Calculations on MgCdBeZnS₄ (I4̄) with HSE yield a theoretical E_gap of 3.6 eV.
Calculations on CSi₅ (C222) ((010)-plane biaxial strain: +1.5%) with M05-2X yield a theoretical E_gap of 2.6 eV.
With r²SCAN+D3(BJ), we obtain for C₆H₁₀S₆ (C2) (at a pressure of 6 GPa) a theoretical E_gap of 1.5 eV.
Calculations on MnCo2Ge (Fm-3m) (+2% biaxial strain in the (111) plane, other dimensions held) with HSE yield a theoretical E_gap of 0.0 eV. When unstrained MnCo2Ge (L21 Heusler, Fm-3m) is measured, the band gap is 0 eV (metallic, no gap).